First-principles data

crystal; symmetry; system; method; remark; result; experiment
tetragonal YSc2InN4; I-4m2; -; DFT-PBEsol; doubtful; static ε_r 74.6; -
orthorhombic PdAuBi4Sb4; C222; -; MACE-MPA-0 (machine-learned potential); -; formation energy per atom -0.03 eV/atom; -
cubic tantalum(III) nitride; Fm-3m; at the lattice parameters of VN; vdW-DF; -; "N(E) within ~0.2 eV of E_F 0.310 states/eV per atom; mean carrier speed at the Fermi energy 12.02 10⁵ m/s"; -
InAlTe3; P63/mmc; -; DFT-PBEsol; without LO-TO splitting; highest phonon wavenumber at q = 0 (without LO–TO splitting) 305 cm-1; -
orthorhombic ScNi2Cu4; Pnma; -; DFT-PBE; -; maximum site-projected spin moment 0.000 Bohr magnetons; -
orthorhombic Cd4HgTe5; Imm2; +1% strain applied along the [100] axis; DFT-PBEsol; -; average volume per atom 34.4 Å3/atom; -
cubic perovskite CaHfO3; Pm-3m; at 2 GPa; DFT-PBE; -; CBM effective mass 0.52 mₑ; -
NiSi2; Fm-3m; -1.5% biaxial strain in the (001) plane; DFT-PBE; -; "N(E) within ~0.2 eV of E_F 0.299 states/eV per atom; mean carrier speed at the Fermi energy 6.772 10⁵ m/s; E_strain 2.417 meV atom⁻¹; average of the two in-plane principal stresses (tension taken as positive) -2.077 GPa"; -
InGaS2; P-3m1; -; PBE+D3(BJ); -; "hole effective mass m_h* harmonically averaged over directions 0.320 mₑ; polycrystalline shear modulus in the Voigt-Reuss-Hill approximation 18.41 GPa; Hill Young's modulus E_H 46.26 GPa; C11 88.33 GPa; C12 26.61 GPa"; -
tetragonal zinc monoselenide; I-4m2; at the lattice parameters of MnSe; MACE-MPA-0+D3(BJ) (machine-learned potential); doubtful; compression modulus 37 GPa; unstrained ZnSe (zincblende, F-43m): bulk modulus = 62.4 GPa
15R-carborundum; -; -; DFT-PBE; -; calculated E_g^dir 3.254 eV; SiC (3C, F-43m): smallest direct gap = 5.8 eV (X5v-X1c critical point transition, assigned with band calculation, reflectivity)
Heusler MnRh2Sn; -; -; DFT-PBE; -; "N(E) within ~0.2 eV of E_F 0.478 states/eV per atom; mean carrier speed at the Fermi energy 4.266 10⁵ m/s; near-E_F spin polarization 14.03 %; maximum site-projected spin moment 3.804 Bohr magnetons"; -
monoclinic HfZrN2; C2/m; -1.5% strain applied along the [001] axis; PET-MAD-S 1.6 (machine-learned potential); -; average volume per atom 11.7 Å3/atom; -
orthorhombic Pd8Ge3Si; Pmm2; -; DFT (r2SCAN); -; average volume per atom 14.8 Å3/atom; -
hexagonal KSrCO3F; P-6m2; +1.5% strain applied along the [0001] axis; GW (G₀W₀@PBE); -; calculated band-gap energy 6.75 eV; unstrained KSrCO3F (P-6m2): optical gap = 6.36 eV (single crystal, UV transmission cut-off wavelength)
orthorhombic GeSiCSn; Pmn21; -1.5% strain applied along the [100] axis; DFT (LDA); -; N(E) within ~0.2 eV of E_F 0.291 states/eV per atom; -